Simulation summary

According to DFT (PBEsol), CaYSe2 in R-3m has a directionally averaged resistivity–mean free path product of 17.89 10⁻¹⁶ Ω m², a ρλ figure of merit for basal-plane transport of 15.65 10⁻¹⁶ Ω m², a (ρλ)_c of 25.04 10⁻¹⁶ Ω m², a polycrystalline Poisson's ratio ν (Hill average) of 0.245, a longitudinal sound speed in the polycrystalline material of 4.971 km/s and an isotropic aggregate VS of 2.889 km/s.

At the DFT (PBEsol) level, NbNi₂Ga in P4/mmm shows a directionally averaged resistivity–mean free path product of 7.298 10⁻¹⁶ Ω m², a ρλ figure of merit for basal-plane transport of 6.282 10⁻¹⁶ Ω m², a (ρλ)_c of 10.79 10⁻¹⁶ Ω m², a polycrystalline Poisson's ratio ν (Hill average) of 0.331, a longitudinal sound speed in the polycrystalline material of 5.721 km/s and an isotropic aggregate VS of 2.874 km/s.

As measured, V2CAl (211 MAX phase, P63/mmc) has a Poisson's ratio of 0.2 and a transverse speed of sound of 4913 m/s, or 4.913 km/s. As measured, V2CAl (P63/mmc) has a longitudinal speed of sound of 7.989 km/s (polycrystal, ultrasonic speeds of sound). According to DFT (PBEsol), V₂CAl in R-3m has a directionally averaged resistivity–mean free path product of 10.94 10⁻¹⁶ Ω m², a ρλ figure of merit for basal-plane transport of 10.90 10⁻¹⁶ Ω m², a (ρλ)_c of 11.01 10⁻¹⁶ Ω m², a polycrystalline Poisson's ratio ν (Hill average) of 0.310, a longitudinal sound speed in the polycrystalline material of 7.494 km/s and an isotropic aggregate VS of 3.929 km/s.

At the DFT (PBEsol) level, Y₃Ir₂Zn in P4/mmm shows a directionally averaged resistivity–mean free path product of 13.16 10⁻¹⁶ Ω m², a ρλ figure of merit for basal-plane transport of 10.65 10⁻¹⁶ Ω m² and a (ρλ)_c of 24.96 10⁻¹⁶ Ω m².

At the DFT (PBEsol) level, BaSrZn₂ in P4/mmm shows a directionally averaged resistivity–mean free path product of 15.98 10⁻¹⁶ Ω m², a ρλ figure of merit for basal-plane transport of 14.29 10⁻¹⁶ Ω m², a (ρλ)_c of 20.98 10⁻¹⁶ Ω m², a polycrystalline Poisson's ratio ν (Hill average) of 0.212, a longitudinal sound speed in the polycrystalline material of 3.220 km/s and an isotropic aggregate VS of 1.947 km/s.

According to DFT (PBEsol), La₂InGe in P4/mmm has a directionally averaged resistivity–mean free path product of 17.73 10⁻¹⁶ Ω m², a ρλ figure of merit for basal-plane transport of 18.34 10⁻¹⁶ Ω m², a (ρλ)_c of 16.62 10⁻¹⁶ Ω m², a polycrystalline Poisson's ratio ν (Hill average) of 0.287, a longitudinal sound speed in the polycrystalline material of 3.773 km/s and an isotropic aggregate VS of 2.062 km/s.

According to DFT (PBEsol), BaZnGe in P-6m2 has a directionally averaged resistivity–mean free path product of 71.66 10⁻¹⁶ Ω m², a ρλ figure of merit for basal-plane transport of 69.02 10⁻¹⁶ Ω m², a (ρλ)_c of 77.61 10⁻¹⁶ Ω m², a polycrystalline Poisson's ratio ν (Hill average) of 0.225, a longitudinal sound speed in the polycrystalline material of 3.894 km/s and an isotropic aggregate VS of 2.319 km/s.

According to DFT (PBEsol), HfPtPdCu in I-4m2 has a directionally averaged resistivity–mean free path product of 13.97 10⁻¹⁶ Ω m², a ρλ figure of merit for basal-plane transport of 18.23 10⁻¹⁶ Ω m², a (ρλ)_c of 9.523 10⁻¹⁶ Ω m², a polycrystalline Poisson's ratio ν (Hill average) of 0.329, a longitudinal sound speed in the polycrystalline material of 4.553 km/s and an isotropic aggregate VS of 2.298 km/s.